TiCrAgS<sub>4</sub> in P2/m | mBEEF | largest spin moment on one atom 2.910 μB
NpNaCO<sub>5</sub> in Pmn2<sub>1</sub>, (100)-oriented surface, 4.9 Å thick layer | LDA+U | largest spin moment on one atom 1.475 μB
VCl<sub>3</sub> in R-3 | r2SCAN meta-GGA | largest spin moment on one atom 1.863 μB
V<sub>5</sub>S<sub>8</sub> in C2/m | HSE06 hybrid DFT | largest spin moment on one atom 1.802 μB [expt.: ordered moment 1.5 μB (for V, neutron diffraction)]
LiH<sub>2</sub>N, neutral lithium-site vacancy (V<sub>Li</sub>) in a sheet, calculated in a cell of 48 atoms | LAK (remark: doubtful: the result may have an error that comes from the set-up or the analysis) | largest spin moment on one atom 0.108 μB
Cl6K2RbTi in R-3 | DFT-LDA | largest spin moment on one atom 0.767 μB
Tl2Pb2Se3 in P-1, In substituting for Pb, 1 in 8 | r2SCAN meta-GGA | largest spin moment on one atom 0.209 μB
CrAs<sub>2</sub> in Cmc2<sub>1</sub>, (100)-oriented surface, 9.1 Å thick layer | HSE06 hybrid DFT | largest spin moment on one atom 3.707 μB
U<sub>2</sub>N<sub>2</sub>ICl in P4mm | DFT (PBEsol) | largest spin moment on one atom 1.971 μB
TaNiO<sub>4</sub> in I4<sub>1</sub>md, (110)-oriented surface, 9.3 Å thick layer | DFT (PBEsol) | largest spin moment on one atom 0.802 μB
GaCo<sub>2</sub>AgF<sub>8</sub> in Cmmm | LAK (remark: not the ground state) | largest spin moment on one atom 2.745 μB
NiPdF<sub>6</sub> in R-3, (10-10)-oriented surface, 7.1 Å thick layer | BEEF-vdW | largest spin moment on one atom 1.707 μB
Ca2MnO4, (010) film, about 14 Å thick (on the ordered crystal's own axes), with Mg for the outermost Ca | DFT (PBEsol) | largest spin moment on one atom 2.598 μB
Al<sub>2</sub>FeLiO<sub>6</sub> in C2/m | r2SCAN meta-GGA (remark: not the ground state) | largest spin moment on one atom 2.567 μB
ilmenite-type MgSiO<sub>3</sub>, hafnium at the magnesium position (Hf<sub>Mg</sub>), 1 in every 14 substituted | HSE06 hybrid DFT (remark: doubtful: differences from other cells or methods may come from unequal k-meshes, smearings or other settings) | largest spin moment on one atom 0.814 μB
MnCaCsCl<sub>6</sub> in C2, (100)-oriented surface, 3.5 Å thick layer | DFT (PBEsol) | largest spin moment on one atom 3.402 μB
Ti<sub>3</sub>Tl<sub>3</sub>Cs<sub>6</sub>Br<sub>17</sub>Cl in I4mm | r2SCAN meta-GGA | largest spin moment on one atom 0.922 μB
VCu<sub>2</sub>S<sub>4</sub>, two-dimensional (2D) nanosheet | vdW-DF-cx (remark: doubtful: the smearing may have much effect on the result) | largest spin moment on one atom 0.000 μB
EuAl2Ge2 in P-3m1, (11-20) surface, 4.2 Å film | r2SCAN meta-GGA | largest spin moment on one atom 6.918 μB
Na3Li2RuO4 in C2 | DFT (PBEsol) | largest spin moment on one atom 2.103 μB
NiF<sub>3</sub>, (11-20)-cut slab, with a thickness of about 10 Å | WC | largest spin moment on one atom 0.983 μB
rhombohedral SmOF | HSE06 hybrid DFT | largest spin moment on one atom 4.933 μB
NiAs-type TiS, cobalt at the titanium position (Co<sub>Ti</sub>), 1 in every 18 substituted | HSEsol | largest spin moment on one atom 1.980 μB
ScCo in Pm-3m, (110) surface, 13.0 Å film | r2SCAN meta-GGA | largest spin moment on one atom 1.410 μB